DFT (r2SCAN) predicts that Hf2WAu [Cmmm] has a unit cell dimension a of 4.770 Å, a lattice constant b of 4.763 Å, a c-axis length of 6.627 Å, a theoretical density of 16.27 g/cm^3, an average nearest-neighbor distance of 2.876 Å and an average distance from Au to its 8 nearest neighbors of 2.957 Å.
DFT (r2SCAN) predicts that Hf3TiCN3 [I4mm] has an atomic volume of 11.4 Å^3/atom.
hybrid DFT (HSE06) gives fct CoPt (-1% uniaxial strain along [001]) a net magnetization of 1.27 μ_B/atom. Experiment gives unstrained CoPt (P4/mmm) a net moment of 1.2 μB/atom.
SevenNet-l3i5 (machine-learned potential) predicts that Cs2SbOF5 [I4mm] has a c44 of 5.44 GPa, a Poisson's ratio (Hill) of 0.324, a longitudinal sound speed in the polycrystalline material of 2.198 km s⁻¹, a v_t (polycrystal) of 1.121 km s⁻¹ and a Debye temperature (elastic) of 131.1 K.
DFT (PBEsol) predicts that CsPN2 [Fd-3m] (remark: doubtful) has a directionally averaged hole effective mass (harmonic mean) of 0.682 m₀.
DFT (r2SCAN) gives Sn4CdSeTe4 [R3m] (remark: doubtful: differences from other cells or methods may come from unequal k-meshes, smearings or other settings) a wavenumber of the lowest-lying optical phonon at the Brillouin zone centre (negative if imaginary) of 25.38 cm-1.
PET-OMat-S (machine-learned potential) predicts that LiCa2NS [P4/mmm] has a wavenumber of the lowest-lying optical phonon at the Brillouin zone centre (negative if imaginary) of 86.33 cm-1.
DFT (PBEsol) gives Cd2Be2S3Se [Amm2] a bulk modulus of 73 GPa.
rMS-RPBEl predicts that NbW4TiC6 [P-6m2] has a net magnetization of 0.04 μ_B/atom.
HSE12 predicts that ScPdAg [P63/mmc] has a computed energy band gap of 0.00 eV.
DFT (r2SCAN) gives Na2LuScSeS3 [Pm] a computed minimum direct energy gap of 2.066 eV.
r²SCAN+D3(BJ)-ATM gives N [C2221] (at 3 GPa) an atomic volume of 15.2 Å^3/atom.
hybrid DFT (HSE06) gives Ru2CuAl [P4mm] (remark: without LO-TO splitting) a highest Γ-point phonon frequency of 329 cm-1.
MACE-MPA-0 (machine-learned potential) predicts that BaIrSiO6 [P312] has a bulk modulus of 103 GPa.
hybrid DFT (HSE06) gives Sr2WO5 [C2/c] (+2.4% biaxial strain in the (001) plane) a computed energy band gap of 3.72 eV. As measured, unstrained Sr2WO5 (Pna21) has a band gap of 4.0 eV (powder, UV-vis diffuse reflectance).
DFT (PBEsol) gives Sr3Co2O6 [I4/mmm] a bulk modulus of 125 GPa.
hybrid DFT (HSE06) gives BaSr3Mg2As4 [Cm] a formation energy from the elements of -1.19 eV per atom.
r²SCAN+SOC predicts that Ta2NbTiN4 [Pmm2] has a formation energy from the elements of -1.38 eV per atom.
G0W0+BSE gives AsCl2Br [P1] a ground-state direct-exciton binding energy of 0.859 eV, an optical gap (lowest bright exciton) of 3.263 eV and a refractive index at λ = 589 nm from the Bethe–Salpeter equation of 2.181.
DFT (PBEsol) predicts that ScAuZnAl [F-43m] has a c44 of 59.98 GPa, a Poisson's ratio (Hill) of 0.357, a longitudinal sound speed in the polycrystalline material of 4.394 km s⁻¹, a v_t (polycrystal) of 2.074 km s⁻¹ and a Debye temperature (elastic) of 272.5 K.
DFT (r2SCAN) predicts that TaNbMoAu [F-43m] has a density of states N(E) averaged over approximately E_F ± 0.2 eV of 0.762 states/eV per atom, an average Fermi velocity of 4.009 10⁵ m/s, an orientationally averaged unscreened plasma frequency of 4.423 eV and a directionally averaged resistivity–mean free path product of 10.54 10⁻¹⁶ Ω m².
DFT-LDA predicts that YNiGe [P63/mmc] (on the lattice of YNiSi) has a computed energy band gap of 0.00 eV.
DFT-LDA predicts that AgNCO [P21/m] (+2% biaxial strain in the (001) plane) has a computed energy band gap of 3.14 eV.
DFT (r2SCAN) gives LaSc2In2N5 [C2/m] an atomic volume of 13.4 Å^3/atom.
DFT (PBEsol) predicts that BaHgBiH [P4/nmm] has an atomic volume of 24.7 Å^3/atom.
SOGGA11 predicts that MgMnC2O6 [R-3] has a net magnetization of 0.50 μ_B/atom.
DFT (r2SCAN) gives KRhSe2 [R-3m] an atomic volume of 22.9 Å^3/atom.
DFT (r2SCAN) predicts that wolframite NiWO4 (remark: not the ground state) has a wavenumber of the lowest-lying optical phonon at the Brillouin zone centre (negative if imaginary) of 96.31 cm-1.
WC gives MnRuNiAl [F-43m] (+2.25% uniaxial strain along [001]) a net magnetization of 0.99 μ_B/atom.
r²SCAN-L gives Pt5S3Se5Te2 [P3m1] (-3% biaxial strain in the (0001) plane, other dimensions held) a density of states N(E) averaged over approximately E_F ± 0.4 eV of 0.255 states/eV per atom.
hybrid DFT (HSE06) predicts that SrMgAu2Al2 [P-3m1] has a computed energy band gap of 0.00 eV.
DFT (r2SCAN) gives ZrTa2N [P4/nmm] (remark: without LO-TO splitting) a highest Γ-point phonon frequency of 547 cm-1.